DD-PBE0 run on monoclinic MgZn₃Se₃Te [Cm, #8] finished: calculated band gap = 2.08 eV
PBEsol run on trigonal scandium oxysulfide [P3̄m1, #164] finished: Debye temperature from elastic wave velocities = 632.2 K
PBEsol run on monoclinic Cs₂PbBr₄ [C2/m, #12], -1% biaxial strain in the (010) plane finished: volume = 38.1 Å3/atom
PBEsol run on cubic magnesium iron hydride [Fm3̄m, #225] finished: Hill-averaged shear modulus GH = 65.18 GPa, Hill Young's modulus EH = 155.6 GPa, elastic stiffness c11 = 173.7 GPa, elastic stiffness c12 = 40.11 GPa, elastic stiffness c44 = 64.13 GPa
MACE-MPA-0 (machine-learned potential) run on In5Al3N8 [Cm] finished: volume = 13.7 Å3/atom
PET-OMAD-S (machine-learned potential) run on trigonal Ag₂CuAl₆ [P3̄m1, #164] finished: incompressibility = 88 GPa
MS2 run on orthorhombic BaPtH₄ [Immm, #71] (remark: doubtful) finished: mh* (harmonic average over directions) = 1.266 m₀
PET-OMat-S (machine-learned potential) run on monoclinic Sn₄PbSeTe₄ [Cm, #8] finished: polycrystalline shear wave velocity = 1.475 km/s, Debye temperature from elastic wave velocities = 153.1 K; vs measured: Pb0.2Sn0.8Se0.2Te0.8 (alloy, Fm-3m): Debye temperature = 190.5 K (from elastic constants, from measured sound speeds)